[DFT (r2SCAN)] CaFeO3 in P21/c: mean atomic volume = 10.6 Å³/atom
[r2SCAN+rVV10] NaAsBr4 in C2/c: mean atomic volume = 29.5 Å³/atom
[DFT (r2SCAN)] BaZr₀.₇₆₂Sn₀.₂₃₈O₃ in #221, substitutionally disordered alloy: mean atomic volume = 14.7 Å³/atom
[DFT (r2SCAN)] SrBiO3 in P21/c: mean atomic volume = 15.5 Å³/atom; vs expt.: volume = 15.38 Å³/atom (diffraction)
[r2SCAN+rVV10] MoSe1.727Te0.273 in R3m, random alloy: mean atomic volume = 21.5 Å³/atom
[DFT (r2SCAN)] Sr0.25Ba0.75Cu2Ga in R-3m, random alloy: mean atomic volume = 22.1 Å³/atom
[r2SCAN+rVV10] Ni₂FeSe₆ in #12: mean atomic volume = 18.5 Å³/atom
[r2SCAN+U] Ni₀.₅Fe₀.₅Ta₂O₆ in #136, substitutionally disordered alloy: mean atomic volume = 11.5 Å³/atom
[r2SCAN+U+rVV10] FePtBr₆ in #15: mean atomic volume = 27.2 Å³/atom
[DFT (r2SCAN)] Li₃Sb₂(PO₄)₃ in #14: mean atomic volume = 12.9 Å³/atom
[r2SCAN+U] V₀.₈₇₅Sn₀.₁₂₅O₂ in #51, substitutionally disordered alloy (remark: The cell didn't keep the structure that is given, since the atoms of one kind of site moved 0.20 Å together, so its values are those of a distorted form): mean atomic volume = 10.2 Å³/atom
[r2SCAN+rVV10] PbHfI₆ in #12: mean atomic volume = 41.3 Å³/atom
[DFT (r2SCAN)] LaSc₀.₅Rh₀.₅O₃ in #62, substitutionally disordered alloy: mean atomic volume = 12.9 Å³/atom
[DFT (r2SCAN)] Ag₃BiO₄ in #218: mean atomic volume = 14.4 Å³/atom
[r2SCAN+rVV10] TaVTe₄ in #10: mean atomic volume = 27.6 Å³/atom
[r2SCAN+rVV10] Mo₀.₄₈₇W₀.₅₁₃S₂ in #160, substitutionally disordered alloy: mean atomic volume = 18.1 Å³/atom